{"formula": "NbTa2N3", "sg": "#194", "xc": "r2SCAN", "resistivity ρ at 300 K [μΩ cm]": 23.5}
{"formula": "ZnPtYLa", "sg": "#38", "xc": "r2SCAN", "resistivity ρ at 300 K [μΩ cm]": 62.8}
{"formula": "PtRh2W3", "sg": "#123", "xc": "r2SCAN", "resistivity ρ at 300 K [μΩ cm]": 12.4}
{"formula": "MoWC", "sg": "#164", "xc": "PBEsol", "resistivity ρ at 300 K [μΩ cm]": 16.1}
{"formula": "InZr2N", "sg": "#166", "xc": "PBEsol", "resistivity ρ at 300 K [μΩ cm]": 27.6}
{"formula": "SnNi3", "sg": "#139", "xc": "r2SCAN", "resistivity ρ at 300 K [μΩ cm]": 7.2, "measured": "SnNi3 (P63/mmc): resistivity 6.5 μΩ cm (single crystal, 300 K, resistivity with current along c)"}
{"formula": "V2CO", "sg": "R3m", "xc": "PBEsol", "resistivity ρ at 300 K [μΩ cm]": 52.3}
{"formula": "IrLa", "sg": "#63", "xc": "PBEsol", "resistivity ρ at 300 K [μΩ cm]": 31.8}
{"formula": "Mo7Ta", "sg": "#65", "xc": "r2SCAN", "resistivity ρ at 300 K [μΩ cm]": 5.1}
{"formula": "TaSnK2O6", "sg": "#225", "xc": "r2SCAN", "remark": "doubtful", "resistivity ρ at 300 K [μΩ cm]": 30.4}
{"formula": "LaRhIn5", "sg": "P4/mmm", "xc": "r2SCAN", "resistivity ρ at 300 K [μΩ cm]": 14.0}
{"formula": "AlAg2Lu3", "sg": "#164", "case": "at the lattice parameters of Y3Ag2Al", "xc": "r2SCAN", "resistivity ρ at 300 K [μΩ cm]": 38.5}
{"formula": "Co2WB4", "sg": "#71", "xc": "r2SCAN", "resistivity ρ at 300 K [μΩ cm]": 9.9}
{"formula": "NbTaHfC3", "sg": "#156", "xc": "r2SCAN", "resistivity ρ at 300 K [μΩ cm]": 24.7}
{"formula": "Al2AgNiRu", "sg": "#107", "xc": "r2SCAN", "resistivity ρ at 300 K [μΩ cm]": 10.0}
{"formula": "Mo5V", "sg": "#65", "xc": "r2SCAN", "resistivity ρ at 300 K [μΩ cm]": 5.6}